First-principles data

Crystal, Space group, Case, Theory, Remark, Result, experiment
Fe2CoNi, Pmmm, -, DFT-LDA, -, N(E) within ~0.2 eV of EF 1.630 states/eV per atom; average Fermi velocity 1.984 10⁵ m/s; spin polarisation near the Fermi level 35.74 %; maximum site-projected spin moment 1.714 μB, -
Ni₅PtCoMn, "Immm, #71", -, DFT (PBEsol), -, V/N 11.3 Å³/atom, -
AlPbZn, "P4mm, #99", -, DFT (PBEsol), -, density ρ 7.514 g/cc; nearest-neighbor distance averaged over all atoms 2.767 Å; a 3.147 Å; c lattice constant 6.686 Å; avg. NN distance at the Pb site (9 neighbors) 3.131 Å, -
tetragonal zirconium(IV) oxide, -, -1.5% (001) biaxial strain, DFT (PBE), without LO-TO splitting, highest phonon wavenumber at q = 0 (without LO–TO splitting) 653 cm^-1, "unstrained ZrO2 (tetragonal, P42/nmc): highest zone-centre phonon = 648 cm⁻¹ (powder, Raman spectroscopy)"
SnHfO₄, "Pmma, #51", -3% (100) biaxial strain, PET-MAD-S 1.6 (machine-learned potential), -, E(ε) − E(0) 27.03 meV/atom; direction-averaged in-plane stress σip (positive for tension) -7.351 GPa, -
SnTaBa₂O₆, "P4/mmm, #123", at p = 2.5 GPa, r²SCAN+rVV10, -, N(E) within ~0.2 eV of EF 0.098 states/eV per atom, -
Sn₄Cu₂AuCo, "P3m1, #156", -2% uniaxial strain parallel to [112̄0], DFT (PBE), -, a 4.140 Å; c lattice constant 10.68 Å; density ρ 9.120 g/cc; nearest-neighbor distance averaged over all atoms 2.629 Å; d_min(Co–first shell) 2.534 Å; d_max from Co to its first coordination shell 2.714 Å, -
elemental silicon, -, sheet, HSE06 hybrid DFT, doubtful, work function Φ 4.65 eV, -